According to DFT (r2SCAN), orthorhombic TaP (#62) (remark: without LO-TO splitting) has a highest optical phonon frequency at Γ of 394 cm⁻¹. Measurements on TaP (I41md) find a highest zone-centre phonon of 411 cm⁻¹ (single crystal, Raman at room temperature).
According to DFT (r2SCAN), 8H-SiC (#186) (remark: without LO-TO splitting) has a highest optical phonon frequency at Γ of 964 cm⁻¹. Experimentally, SiC (3-layer polytype, F-43m) has a highest zone-centre phonon of 795 cm⁻¹ (Raman).
At the hybrid DFT (HSE06) level, monoclinic PbZnSe2 (#8) (remark: without LO-TO splitting) shows a highest optical phonon frequency at Γ of 218 cm⁻¹.
According to DFT (r2SCAN), tetragonal RbK3Na4S4 (#107) (remark: without LO-TO splitting) has a highest optical phonon frequency at Γ of 244 cm⁻¹.